Calculated properties

* CsNa2SbSe4 (I-42m), -0.8% uniaxial deformation along [100]: hybrid DFT (HSE06) lattice constant c 9.326 Å, density 3.734 g/cm³, mean distance to the nearest neighbour 2.740 Å, shortest distance from Se to its first shell of neighbours 2.477 Å, longest distance from Se to its first shell of neighbours 2.477 Å, mean transverse strain 0.280 %
* Si (C2/m), +1.2% biaxial strain in the (010) plane: DFT (r2SCAN) (remark: without LO-TO splitting) top optical phonon 529 cm⁻¹ [measured: unstrained Si (diamond cubic, Fd-3m): highest zone-centre phonon 520 cm⁻¹ (single crystal, micro-Raman)]